Calculated properties

Within PBEsol, Ti bulk diffusion in Mo (bcc) (remark: the same calculation in r2SCAN missed its lab check) is found to have an overall diffusion activation energy (migration plus any defect formation) of 4.38 eV. Within transition-state theory on r2SCAN+rVV10, HfCl4 adsorbed on a full inhibitor layer of acetylacetone (enol) (bound by Hacac → C5H7O2* + H*; 2.6 per nm²) on bare C54-phase TiSi$_{2}$(001) (A = 1.57 nm², P = 10 Pa) (remark: not checked against measurements; the slab has a lower form; with estimated vibrations) is found to have a log10 θ$_{mol}$,eq (fractional, non-reactive) at 250 °C of -9.0. Within transition-state theory on optB88-vdW//r2SCAN+rVV10, HfCl4 adsorbed on a full inhibitor layer of 1,2,4-triazole (bound by triazole → C2H3N3*; 2.7 per nm²) on bare W(110) (1.48 nm² cell) (remark: not checked against measurements; with estimated vibrations) is found to have an Arrhenius activation energy of molecular desorption at 250 °C of 1.65 eV, a 150 °C rate constant for desorption as the intact molecule, as log10(k/s⁻¹) of -1.4, a 250 °C rate constant for desorption as the intact molecule, as log10(k/s⁻¹) of 2.4 and a 350 °C rate constant for desorption as the intact molecule, as log10(k/s⁻¹) of 4.9. Within r2SCAN+rVV10, polar orthorhombic HfO$_{2}$ (space group 29) with cation-site Ca at 6.25% and compensating O vacancies on 3.12% of the O sublattice (zero external stress, one special quasi-random Hf$_{30}$Ca$_{2}$O$_{62}$ cell, domain-wall-free switching with interchange of the spacer and polar layers) is found to have a saddle-point volume per cation site of 33.48 Å³ and a calculated energy gap (at the transition state) of 4.3 eV. An H atom (neighbours Ga at 1.58 Å (which has 3 O), Zn at 2.02 Å (3 O), Zn at 2.12 Å (4 O); nearest O at 2.38 and 2.72 Å) at an O vacancy holding one H (charge 0; as H on metal; the missing O was bonded to 1 Ga and 3 Zn; nearest metals Ga at 1.8 Å, Zn at 2.0 Å, Zn at 2.0 Å, Zn at 2.6 Å and In at 3.3 Å) in amorphous In-Ga-Zn oxide (In:Ga:Zn = 1:3:6) was studied in HSE06 on r2SCAN geometries (remark: not checked against measurements; a learned potential made the glass; this form is never the stable one in HSE06), where its ¹H isotropic hyperfine parameter a equals 2.4 MHz, its principal value of A(¹H) with the smallest magnitude equals 1.3 MHz, its middle eigenvalue of the ¹H hyperfine matrix (ordered by magnitude) equals 1.4 MHz and its ¹H A-tensor principal value (largest by absolute value) equals 4.5 MHz. Within r2SCAN + SOC, fcc iridium (#225) (remark: not checked against measurements) is found to have an electron-phonon coupling constant λ of 0.430, a λ$_{tr}$ of 0.488 and a logarithmic average phonon frequency ω$_{log}$ of 17.9 meV. Experimentally, it has an electron–phonon coupling constant of 0.34 (by McMillan's formula, inverted McMillan formula from Tc and the Debye temperature). Within r2SCAN+rVV10, polar orthorhombic ZrO$_{2}$ (space group 29) with cation-site Dy at 6.25% and compensating O vacancies on 1.56% of the O sublattice (zero stress, single Zr$_{30}$Dy$_{2}$O$_{63}$ SQS, single domain, axis 1 ∥ long axis, axis 3 ∥ P (fluorite reference)) is found to have a clamped-ion term e33^(0) of 0.61 C/m2, an e33 (internal-strain contribution) of -2.16 C/m2 and a clamped-ion C33 of 415 GPa. Within ωB97M-V/C-PCM//B3LYP-D4, the aqueous cleavage of the Si-O bond of SiF3-OSi(OH)3 (a cluster model of SiO2) by water (helped by H2SO4) (3 further explicit waters, etchant at 1 mol/L, its parts already together, an alternative to the lowest path found, associative path) (remark: this method missed its lab check; rough, as a constrained structure stands in for a saddle; the vibrations don't confirm a saddle) is found to have a Gibbs free energy of activation ΔG‡ at 25 °C for the greatest climb from the reactants or any previously reached minimum of 61.2 kJ mol⁻¹. Within r2SCAN, interstitial B in Al3Sc (Pm-3m) (most stable site, B next to 4 Al and 2 Sc) (remark: rough, from a coarse k-mesh) is found to have a trace of the relaxation volume tensor of 12.8 Å³. The reaction O-H* + Ru(PhEt)(Et-chd) → O-Ru(PhEt)(Et-chd·H)* (Ru(PhEt)(Et-chd) = (1-ethyl-1,4-cyclohexadiene)(ethylbenzene)ruthenium) on β-Si3N4(0001) with 6.0 OH and 6.0 NH per nm² (1.50 nm² cell) was studied in rev-vdW-DF2//r2SCAN+rVV10 (remark: r2SCAN+rVV10 missed its lab check on barriers; a lower path may exist; the slab has a lower form), where its E$_{TS}$ − E$_{IS}$, with the adsorbed state as initial state (IS) equals 1.01 eV and its transition-state level, with the zero of energy at the separated reactants equals 0.25 eV. Be/O co-substituted B1-Al$_{0.67}$Sc$_{0.33}$N (Be on 2.08% of cation sites, O on 2.08% of anion sites) (fully relaxed Al$_{31}$Sc$_{16}$BeN$_{47}$O supercell, one special quasi-random structure) was studied in r2SCAN+rVV10, where its ECN of N equals 5.7, its average length of bonds to N equals 2.086 Å, its ECN of O equals 4.2 and its average length of bonds to O equals 2.034 Å. An In atom (neighbours O at 2.06, 2.07, 2.12, 2.20 and 2.21 Å; nearest metal Ga at 2.92 Å; 2.49 Å from the defect) at an O vacancy holding two H (charge +1; as two H on metals; the missing O was bonded to 2 In and 1 Ga; nearest metals Ga at 1.7 Å, In at 2.0 Å, In at 2.4 Å, Ga at 3.3 Å and Zn at 3.9 Å) in InGaZnO$_{4}$ (amorphous, low density, 4.75 g/cm³) was studied in HSE06 on r2SCAN geometries (remark: a learned potential made the glass; the structure isn't a minimum in HSE06; this method's Ga and In couplings were 30 to 70% too small in two measured radicals; the isotropic part lacks core polarization; this form is never the stable one in HSE06), where its ¹¹⁵In Fermi contact hyperfine coupling equals -120 MHz, its ¹¹⁵In hyperfine interaction along the principal axis of weakest coupling equals -112 MHz, its ¹¹⁵In HFCC (intermediate-magnitude principal component) equals -123 MHz and its A$_{max}$(¹¹⁵In) (hyperfine principal value of largest magnitude) equals -125 MHz. Within r2SCAN+rVV10, monolayer SnSe (SnS type) (at +4% biaxial strain, in a form with the cell's two metals shifted opposite ways, on the polar form's lattice) (remark: not checked against measurements) is found to have a total-energy difference E − E(polar) of 91.77 meV per 4-atom cell. hydroxylated anatase TiO2(001), with 4.7 terminal OH per nm², after adsorbing 6.2 HCl per nm² (1.28 nm² cell) was studied in r2SCAN+rVV10, where its ⟨q$_{Bader}$⟩ before modification, surface O sites taking up 1 added H equals -1.13 e, its average Bader charge on surface O atoms with 1 added H, after surface modification equals -1.23 e, its mean d(O–Ti) of intact back bonds, pre-modification, surface O receiving 1 added H equals 1.809 Å and its mean d(O–Ti) of intact back bonds, post-modification, surface O with 1 added H equals 2.009 Å. Within r2SCAN+rVV10, wurtzite GaN containing 25 at.% lutetium relative to total cations (fully relaxed Ga$_{36}$Lu$_{12}$N$_{48}$ supercell, one special quasi-random structure) (remark: not checked against measurements) is found to have a kt2 (electromechanical coupling) of 7.6 %. Within ωB97M-V//ωB97X-D3(BJ), the gas-phase dissociation WMe5⁻ → WMe4⁻ + CH3 (remark: not checked against measurements) is found to have a dissociation energy D_0 of 2.58 eV. Within PBE0-D3(BJ)//ωB97X-D3(BJ), dissociative electron ionisation of an isolated RuCl2(NH2) molecule giving neutral RuCl(NH2), Cl⁺ and 2 outgoing electrons (remark: not checked against measurements) is found to have a thermochemical threshold at 0 K of 16.09 eV. Within transition-state theory on rev-vdW-DF2//r2SCAN+rVV10, isopropanol adsorbed on amorphous SiO$_{2}$ with 4.1 OH/nm² (A = 1.45 nm², P = 10 Pa) (remark: not checked against measurements; one patch of a glass that a learned potential made; the slab has a lower form) is found to have a log10 θ$_{mol}$,eq (fractional, non-reactive) at 250 °C of -3.6. Within rev-vdW-DF2, Cu_3/ML-MoTe$_{2}$ (ML = monolayer) (most favorable adsorption geometry found, cluster unreacted with the surface) (remark: the same calculation in r2SCAN+rVV10 missed its lab check) is found to have a cluster binding energy per atom vs. separated adatoms on the surface (positive = bound) of 0.58 eV, a dissociation energy for loss of one atom as an isolated adatom of 0.94 eV, a formation energy per atom with respect to bulk metal of 1.66 eV and a cluster binding energy per atom with respect to atoms in vacuum (> 0 if bound) of 1.94 eV. Within r2SCAN+rVV10, pseudomorphic Pd on Au(111) (remark: this method missed its lab check on wetting; this method wrongly makes the bulk metal magnetic) is found to have an incremental formation energy per atom of layer 1 vs. unstrained bulk metal (negative values indicate wetting) of 0.25 eV, a differential formation energy per atom of monolayer 2 (reference: unstrained bulk metal) of 0.13 eV, a differential formation energy per atom of monolayer 3 (reference: unstrained bulk metal) of 0.02 eV and an areal energy cost of depositing the first monolayer from the bulk metal (negative if favorable) of 0.54 J m⁻². Ti on Zr's site in HfZrO4 (P21) (an ordered alloy) was studied in DD-RSH-CAM, where its d$_{min}$(Ti–O), q = -2 equals 2.16 Å and its Ti off-site displacement, q = -2 equals 0.06 Å. An O atom (bonded to 4 In; 3.63 Å from the defect) at an O vacancy holding two H (charge +2; as one H on metal and a hydroxyl; the missing O was bonded to 4 In; nearest metals In at 2.0 Å, In at 2.3 Å, In at 2.4 Å, In at 3.0 Å and In at 3.7 Å) in non-crystalline In$_{2}$O$_{3}$ was studied in HSE06 on r2SCAN geometries (remark: such values missed their lab check; a learned potential made the glass), where its nuclear quadrupole coupling constant C_Q of ¹⁷O equals 1.71 MHz. Within HSE06, Nb on Si's site in diamond cubic Si (Fd-3m) (net spin 0 μB at charge +1 and 1 μB at charge 0) (remark: one vibration describes it poorly; such values missed their lab check) is found to have a Huang–Rhys factor for lattice relaxation after the charge-state change 0 → +1, evaluated in charge state +1 of 21, an effective phonon energy at charge +1, +1/0 configuration coordinate of 17 meV, a Huang–Rhys factor for lattice relaxation after the charge-state change +1 → 0, evaluated in charge state 0 of 22 and an effective phonon energy at charge 0, +1/0 configuration coordinate of 14 meV. Within r2SCAN with a full core hole, an O atom (neighbours Ga at 1.85 Å (which has 4 O), In at 2.10 Å (5 O), In at 2.19 Å (6 O)) in amorphous multicomponent oxide with In, Ga and Zn cations in a mole ratio of 3:1:1 (non-defective cell, melt-quench realization 2, spectrum broadened by 1 eV, photon energies calibrated using the experimental ZnO peak) (remark: not checked against measurements; a learned potential made the glass) is found to have an O K-edge XANES peak height (absolute cross section, peak 1 of 2) of 1.31 Mb and an absolute height of the 2nd of 2 peaks in the oxygen K-edge absorption spectrum of 0.73 Mb.